First-principles data

Compound, Symmetry, Case, Method, Remark, Result, measured
Al4 Au1 Si1, #123, -, SCAN+rVV10, -, formation enthalpy -0.3 eV/atom, -
Ta2Cu2Si2AsP, P4mm, -, DFT-HSE06, -, C33 209.8 GPa; C44 40.96 GPa; ν_VRH 0.316; v_L (polycrystal) 5.180 km s⁻¹; polycrystalline shear wave velocity 2.687 km s⁻¹; Debye temperature from elastic wave velocities 367.0 K, -
Ge2 Si3 Sn3, #8, -, DFT-r2SCAN, -, formation enthalpy 0.1 eV/atom, -
Ir4 Mg3 Zr1, #123, -, DFT-PBEsol, -, formation enthalpy -0.5 eV/atom, -
Be1 Cd1 Se2, #8, -, DFT-PBEsol, -, bulk modulus B 63 GPa, -
Br1 Ca4 Cl3 O4, #8, -, r2SCAN+D4, doubtful: it includes the strain energy of another functional's geometry, "energy of mixing ΔE_mix (reference states: CaOCl and CaOBr, both in space group C2/m) 0.866 meV atom⁻¹", -
Al3 Cu1 Ti2, #166, +0.75% biaxial strain in the (11-20) plane, PBEsol+SOC, -, calculated energy gap 0.0 eV, -
In3GaSe3S, Cm, -, r2SCAN+rVV10, doubtful: it includes the strain energy of another functional's geometry, formation enthalpy -0.7 eV/atom, -
Pt8Pd3Au, C2/m, -, DFT-r2SCAN, -, formation enthalpy 0.0 eV/atom, -
O6 Ra2 Te1 Zn1, #225, -, DFT-PBEsol, -, bulk modulus B 124 GPa, -
Ge1 O8 Zr3, #215, -, DFT (LDA), -, atomic volume 10 Å³/atom, Ge1 O8 Zr3 (I-42m): volume = 10.91 Å³/atom (diffraction)
TaPd2Al, P4/mmm, -1% biaxial strain in the (001) plane, DFT-PBEsol, -, density of states within about 0.2 eV of the Fermi energy 0.618 states/eV per atom; mean Fermi velocity ⟨v_F⟩ 5.076 10⁵ m/s; E(ε) − E(0) 2.067 meV atom⁻¹; mean biaxial stress (tension positive) -2.110 GPa, -
Ga1 Mn3 N1, #221, -, DFT-r2SCAN, -, calculated energy gap 0.0 eV, -
Ge1 La1 P1 Ru2, #107, -, SCAN, -, calculated energy gap 0.0 eV, -
Ca1 Pb2 Sn1 Te4, #10, -, HLE17, doubtful, electron band mass 0.17 m_0, -
Cd3 S1 Te3 Zn1, #160, -, DFT-r2SCAN, -, electron band mass 0.11 m_0, -